KCu3Te2 (C2/m): theory against experiment

Volume: measured: 23.66 Å³/atom (diffraction) | calculated: r²SCAN+rVV10 22.75 Å³/atom; DFT-PBE 24.24 Å³/atom; DFT-r2SCAN 23.39 Å³/atom; r²SCANh 23.65 Å³/atom